DFT results

SnGeSe<sub>4</sub> [No. 5]; PBE+D3(BJ); heat of formation -0.24 eV atom⁻¹
TiBrCl [No. 129]; PET-OMat-S (machine-learned potential); heat of formation -1.10 eV atom⁻¹
CoWO3F [P21/c]; PBE+U; heat of formation -2.00 eV atom⁻¹
SrSi2 [Pnma]; optB88-vdW (remark: doubtful: it includes the strain energy of another functional's geometry); heat of formation -0.41 eV atom⁻¹ [lab value: SrSi2 (I41/amd): formation enthalpy = -0.4177 eV/atom (298 K, Knudsen effusion mass spectrometry and weight loss)]
SnGeO<sub>2</sub> [No. 129]; rev-vdW-DF2; heat of formation -1.32 eV atom⁻¹
PbTi<sub>2</sub>GeO<sub>6</sub> [No. 99]; DFT-LDA; heat of formation -2.51 eV atom⁻¹
TaC (tantalum carbide) [No. 160]; DFT-LDA (remark: doubtful: it includes the strain energy of another functional's geometry); heat of formation 0.10 eV atom⁻¹ [lab value: TaC (cubic face-centered, Fm-3m): formation enthalpy = -34 kcal/mol]
TaW6Mo [R-3m]; LAK; heat of formation -0.05 eV atom⁻¹
PbCdSSe [No. 156]; r²SCAN; heat of formation -0.62 eV atom⁻¹
NbW<sub>2</sub>GeSi<sub>5</sub> [Cm]; MACE-MPA-0 (machine-learned potential); heat of formation -0.33 eV atom⁻¹
Sn<sub>3</sub>Se<sub>4</sub>Te<sub>2</sub> [No. 164]; LAK (remark: doubtful: it includes the strain energy of another functional's geometry); heat of formation -0.16 eV atom⁻¹
In<sub>4</sub>GaN<sub>5</sub> [No. 160]; PET-MAD-S 1.6+D3(BJ) (machine-learned potential); heat of formation -0.22 eV atom⁻¹